Sn6SiO8 (P63mc) was studied in PBE, where its average volume per atom equals 19 Å³ per atom. Experiment gives Sn6SiO8 (P63mc) a volume of 18.77 Å³/atom (diffraction). Within PBE+D3(BJ), Mo2SSe3 (P-6m2) is found to have an average volume per atom of 19 Å³ per atom. Within PBEsol, Cu2CsCl3 (Cmcm) (+4.5% biaxial strain in the (001) plane) is found to have an average volume per atom of 27 Å³ per atom. In experiments on unstrained Cu2CsCl3 (Cmcm), the volume is 26.35 Å³/atom (diffraction). Within PBE+U, NiRb3F5 (P4/mbm) is found to have an average volume per atom of 20 Å³ per atom. Within MACE-MPA-0 (machine-learned potential), Pt4GeSi3 (Pm) (-0.5% uniaxial strain along [010]) is found to have an average volume per atom of 16 Å³ per atom. Sn4CdS5 (I4/mmm) (+0.75% biaxial strain in the (001) plane) was studied in vdW-DF-C09, where its average volume per atom equals 24 Å³ per atom. Within LAK, HgNaAs (P4/nmm) is found to have an average volume per atom of 25 Å³ per atom. ZrHfO4 (Pmmn) (+0.8% uniaxial strain along [001]) was studied in PBE, where its average volume per atom equals 11 Å³ per atom. GaY2N3 (P-3m1) (at 10 GPa) was studied in PBEsol, where its average volume per atom equals 12 Å³ per atom. Within LDA, ZnTe (F-43m) is found to have an average volume per atom of 28 Å³ per atom. As measured, it has a volume of 28.22 Å³/atom (diffraction). Li2Mg (Fd-3m) was studied in rVV10, where its average volume per atom equals 19 Å³ per atom. V4MoC5 (R-3m) (at 8 GPa) was studied in PBEsol, where its average volume per atom equals 9 Å³ per atom. LiAlSe2 (R-3m) was studied in PET-OMat-S (machine-learned potential), where its average volume per atom equals 19 Å³ per atom. B2 RhAl (Pm-3m) was studied in LDA, where its average volume per atom equals 13 Å³ per atom. Within rev-vdW-DF2, WZrSnSe6 (P3m1) (at 6 GPa) is found to have an average volume per atom of 21 Å³ per atom. Within PET-MAD-S 1.6 (machine-learned potential), NaLiGa2Te4 (I-4) is found to have an average volume per atom of 32 Å³ per atom.